{"formula": "BaSrBi", "sg": "Imm2", "case": "-2.4% (100) biaxial strain", "xc": "PBE", "distance from bismuth to the furthest atom in its first coordination sphere [Å]": 3.791, "(100) out-of-plane strain [%]": 1.331}
{"formula": "TiNbSi2", "sg": "Immm", "xc": "PBEsol", "calculated Eg [eV]": 0.00}
{"formula": "Hf3Ge2", "sg": "P4/mbm", "case": "-1% biaxial strain in the (110) plane", "xc": "CHGNet 0.3.0 (machine-learned potential)", "average volume per atom [Å³ per atom]": 18.9}
{"formula": "NiO", "sg": "R-3m", "case": "+3% uniaxial strain along [11-20]", "xc": "PBEsol", "net spin moment [μB/atom]": 0.00}
{"formula": "ordered GaTe0.5S0.5", "sg": "R-3m", "case": "+1% (10-10) biaxial strain", "xc": "PBEsol", "N(E) within ~0.2 eV of EF [states/eV per atom]": 0.423, "Fermi velocity averaged over the Fermi surface [10⁵ m/s]": 8.438, "strain energy per atom [meV per atom]": 1.259, "average in-plane normal stress (+ tensile, − compressive) [GPa]": 0.981}
{"formula": "ordered PbS0.5Se0.5", "sg": "P4/mmm", "xc": "revTPSS", "remark": "doubtful: it includes the strain energy of another functional's geometry", "formation enthalpy [eV atom⁻¹]": -0.54}
{"formula": "HfMo2N3", "sg": "C2/m", "case": "+0.8% (010) biaxial strain", "xc": "PBEsol", "average volume per atom [Å³ per atom]": 10.5}
{"formula": "Ag4Cu3In3", "sg": "Amm2", "case": "under 20 GPa pressure", "xc": "PBEsol", "unit cell dimension a [Å]": 4.497, "unit-cell parameter b [Å]": 2.793, "c [Å]": 23.31, "calculated density [g/cm³]": 10.96, "mean nearest-neighbour distance [Å]": 2.645, "minimum first-shell coordination distance d_min of In [Å]": 2.579}
{"formula": "AgSn2As2", "sg": "R-3m", "xc": "LAK", "remark": "doubtful: it includes the strain energy of another functional's geometry", "formation enthalpy [eV atom⁻¹]": 0.13}
{"formula": "ordered GeS0.25Se0.75", "sg": "Pm", "case": "uniaxial strain ε = +2.4% along [100]", "xc": "rVV10", "distance from selenium to the furthest atom in its first coordination sphere [Å]": 2.635, "average lateral strain [%]": -0.732}
{"formula": "disodium oxide", "sg": "Pn-3m", "xc": "PET-OMAD-S+D3(BJ) (machine-learned potential)", "average volume per atom [Å³ per atom]": 20.1, "expt.": "Na2O (Fm-3m): volume 14.25 Å³/atom (diffraction)"}
{"formula": "Ba2InSbSe5", "sg": "Cmc21", "case": "-3% (001) biaxial strain", "xc": "LDA", "distance from barium to the furthest atom in its first coordination sphere [Å]": 3.850, "(001) out-of-plane strain [%]": 3.680}